First-principles data

Crystal, Symmetry, Case, Method, Remark, Conduction band minimum below the vacuum level [eV], experiment
tungsten ditelluride, -, two-dimensional crystal, GGA-PBE, -, 3.5, -
Hf1 S1 Se1, C2/m, "two-dimensional crystal, 1 layer", optB88-vdW, "doubtful: the k-points may have missed a band edge, or a crossing of bands", 5.2, -
Ge3 Si2 Sn1, Imm2, "(0 1 0) slab, 6.1 Å film, hydrogen-capped", GGA-PBEsol, -, 3.4, -
S1 Se5 Sn3, -, two-dimensional crystal, GGA-PBEsol, doubtful, 5.2, -
Al3 In2 N6 Sc1, P31m, "(10-10) slab, 4.9 Å film", GGA-PBEsol, -, 4.1, -
WSeTe, P-3m1, "sheet, 3 layers", DFT-LDA, doubtful, 3.7, -
Hf2 O8 Ti1 Zr1, Cmm2, "(0 1 0) slab, 6.8 Å film", GGA-PBE, -, 3.9, -
zirconia, -, "(001)-oriented slab, about 8 Å thick, with S for the outermost O", HSE06 hybrid DFT, -, 4.8, -
alpha-quartz-type beryllium fluoride, -, "(0001) slab, 8.8 Å film", PBE+D3, -, 2.5, -
diamond cubic Si, Fd-3m, "(001) surface, 8.2 Å film, hydrogen-capped", DFT-LDA, -, 3.9, -
greenockite (cadmium sulfide), -, "(10-10) slab, 10.9 Å film", r2SCAN meta-GGA, -, 4.4, CdS (P63mc): electron affinity = 4.5 eV (n-type)
Ba2ZnMoO6, Fm-3m, "(110) surface, 5.8 Å film", r2SCAN meta-GGA, -, 3.1, -
zincblende indium antimonide, -, "(1 1 0) slab, 11.4 Å film", RPBE, -, 3.6, "electron affinity = 4.59 eV (single crystal, (110) face, photoelectric threshold minus gap)"
Ga1 In1 N2, Pmc21, "(0 1 0) slab, 5.9 Å film", GGA-PBE, -, 4.3, -
rock-salt NaCl, Fm-3m, "(110) surface, 14.1 Å film", PBE0@PBE, -, 1.3, NaCl (Fm-3m): electron affinity = 0.8 eV (published photoelectric threshold minus luminescence-excitation gap)
α-gallium nitride, -, "(10-10) slab, 8.3 Å film", DFT-LDA, -, 4.4, "electron affinity = 4.06 eV ((10-10) face, scanning tunnelling spectroscopy in vacuum)"